Calculated properties

## Al4 Sc1 Ta2 in I4/mmm, no. 139
r2SCAN+SOC results
calculated band gap: 0.0 eV

## Hg1 Na2 O2 in I4/mmm, no. 139, uniaxially strained by -1.5% along [100]
DFT-PBEsol results
lowest optical phonon at the zone centre (negative if imaginary): 101.0 cm⁻¹
mean lattice thermal conductivity at 300 K: 5.506 W/(m K)
lattice thermal conductivity across the c axis at 300 K: 4.818 W/(m K)
lattice thermal conductivity along the c axis at 300 K: 6.883 W/(m K)
mean lattice thermal conductivity at 300 K with a single isotope of each element: 5.539 W/(m K)

## Al1 Li2 S2 Se2 Tl1 in C2, no. 5
r2SCAN0 results
calculated band gap: 3.0 eV

## Ca1 Cu2 Sn1 in R$\bar{3}$m, no. 166
DFT-HSE06 results
calculated band gap: 0.0 eV

## LiYTe2 in P4/mmm
vdW-DF-cx results
lowest optical phonon at the zone centre (negative if imaginary): 44.93 cm⁻¹

## O3 Ra1 Ti1 in Pm$\bar{3}$m, no. 221
OFR2 results
energy of formation: -3.2 eV/atom

## Au2 Si2 Sr1 in I4/mmm, no. 139, same cell size and shape as LaAu$_{2}$Si$_{2}$
DFT-HSE06 results
density of states within about 0.2 eV of the Fermi level: 0.250 states/eV per atom

## Br3 Cs2 K1 in P$\bar{3}$m1, no. 164
G0W0+BSE results
refractive index at 589 nm with excitons: 1.657

## strontium metatantalate in C2/m, no. 12
PET-OMAD-S (machine-learned potential) results
volume: 15 Å³/atom
measured: SrTa2O6 (Pnma): volume 13.12 Å³/atom (diffraction)

## Br6 Mg1 Mo1 in R$\bar{3}$, no. 148
TM results
net moment: 0.2 μB/atom

## Al3 B1 P1 Sb3 in R3m, no. 160
DFT-HSE06 results
volume: 25 Å³/atom

## Au3 Cs1 S2 in P$\bar{3}$m1, no. 164
DFT-HSE06 results
volume: 33 Å³/atom
measured: volume 28.11 Å³/atom (diffraction)

## Be2 K1 Li1 P2 in P$\bar{3}$m1, no. 164
DFT-HSE06 results
calculated band gap: 2.1 eV

## In1 O3 Sb1 in R3m, no. 160
AM05 results
volume: 16 Å³/atom

## At2 Ba1 H2 O2 Zn1 in Cm, no. 8
DFT (LDA) results
calculated band gap: 2.1 eV

## MoV2S4Se2 in P-3m1
rVV10 results
elastic constant C13: 21.53 GPa
elastic constant C33: 49.32 GPa
elastic constant C44: 13.88 GPa
largest spin moment on one atom: 0.681 μB
Poisson's ratio (Hill average): 0.232